Calculations on half-Heusler VFeSb with LDA yield a theoretical band gap of 0.3 eV.

Calculations on LiCrPBr in P3m1 (+3% biaxial strain in the (0001) plane) with PBEsol yield an average volume per atom of 18 Å^3/atom.

In experiments on In0.5Ga0.5N (alloy, wurtzite, P63mc), the band gap is 1.75 eV (film, 295 K, optical absorption). With GW (G₀W₀@PBE), we obtain for InGaN2 in P3m1, no. 156 (ε_biax = +2% in the (0001) plane) a theoretical band gap of 0.5 eV.

With PBE+D4, we obtain for Cd2PCl in P3m1 (remark: without LO-TO splitting) an ω_max(Γ) of 295 cm⁻¹.

Calculations on SnSi2Ge3 in P3m1, no. 156 (ε_[0001] = -1%, uniaxial) with r2SCAN yield an average volume per atom of 23 Å^3/atom.

With GFN1-xTB (tight binding), we obtain for CuPt-ordered In2PAs in R3m (-1.5% biaxial strain in the (10-10) plane) an average volume per atom of 27 Å^3/atom.

With PET-OMAD-S (machine-learned potential), we obtain for YIn4N5 in I4/m, no. 87 (remark: without LO-TO splitting) an ω_max(Γ) of 528 cm⁻¹.

Measurements on HfN (Fm-3m) find a volume of 11.53 Å³/atom (diffraction). Calculations on rock salt hafnium(III) nitride in Fm-3m, no. 225 with optB88-vdW yield an average volume per atom of 12 Å^3/atom.

With PBE, we obtain for CoPt2Si6 in I4/mmm, no. 139 (remark: without LO-TO splitting) an ω_max(Γ) of 402 cm⁻¹.

With TPSS, we obtain for PtNi3Al4 in P4/mmm (+5.4% shear strain between [001] and [110]) an average DOS within approximately ±0.2 eV of the Fermi level of 0.398 states/eV per atom.

Calculations on In3P2As in I-4m2 (+0.8% biaxial strain in the (100) plane) with GFN1-xTB (tight binding) yield an average volume per atom of 27 Å^3/atom.

In experiments on NdPd2Si2 (I4/mmm), a = 4.203, c = 9.891 Å (powder, diffraction). Calculations on NdPd2Si2 in I4/mmm, no. 139 with PBEsol yield a unit-cell parameter a of 4.137 Å, a unit cell dimension c of 10.04 Å, a density of 7.985 g/cm3, an average nearest-neighbor distance ⟨d_NN⟩ of 2.560 Å, a shortest Nd nearest-neighbour distance of 3.155 Å and a longest Nd bond length in the first coordination shell of 3.253 Å.

With r2SCAN, we obtain for Ga3AlN2P2 in Cmm2 (+3.6% biaxial strain in the (001) plane, other dimensions held) (remark: doubtful: the gap is so narrow that the bands may be crossed or inverted) a theoretical band gap of 0.1 eV.

With r2SCAN, we obtain for GaAlPSb in Pmm2, no. 25 (ε_biax = +1% in the (010) plane) a strain-induced change in total energy of 2.215 meV per atom and an average of the two in-plane principal stresses (tension taken as positive) of 1.430 GPa.

When HgS (F-43m) is measured, the density is 7730 kg/m³ (β, 298 K) and a = 5.85 Å (cF8). Calculations on beta-mercury(II) sulfide in F-43m, no. 216 with r2SCAN yield a density of 7.380 g/cm3, an average nearest-neighbor distance ⟨d_NN⟩ of 2.571 Å, a unit-cell parameter a of 5.938 Å and a shortest interatomic distance involving Hg of 2.571 Å.

Calculations on SnGeC14 in P-4m2, no. 115 (ε_biax = +0.5% in the (001) plane) with LDA yield an average volume per atom of 7 Å^3/atom.

Calculations on AcI3 in P63/m with WC yield a theoretical min. direct gap of 2.801 eV.

Calculations on Mg4SnSiO8 in C2/m with SevenNet-0 (machine-learned potential) yield an average volume per atom of 11 Å^3/atom.

Calculations on PdIn2Zn in Pmm2, no. 25 (in the PdCd2Zn lattice) with PBE yield an average DOS within approximately ±0.2 eV of the Fermi level of 0.298 states/eV per atom and an average Fermi velocity of 7.581 10⁵ m/s.

With PBE, we obtain for GeSiO4 in P-6m2, no. 187 a formation enthalpy of -2.1 eV atom⁻¹.

With PBEsol, we obtain for La3Al3N2O6 in Cm, no. 8 (+3% uniaxial deformation along [010], cell otherwise fixed) an electron effective mass of 0.45 m_0.

Calculations on PbSnCl4 in C2/m, no. 12 with PBEsol yield a theoretical min. direct gap of 2.654 eV.

Calculations on MgZn4O5 in R-3m, no. 166 with MACE-MPA-0 (machine-learned potential) yield a shear modulus (VRH average) of 69.74 GPa, an isotropic Young's modulus in the Voigt–Reuss–Hill (VRH) scheme of 184.6 GPa, a C11 of 285.7 GPa, a C12 of 125.6 GPa, a C13 of 111.1 GPa and a C33 of 299.5 GPa.

With LDA, we obtain for GeSi4C5 in I-4, no. 82 an average volume per atom of 10 Å^3/atom.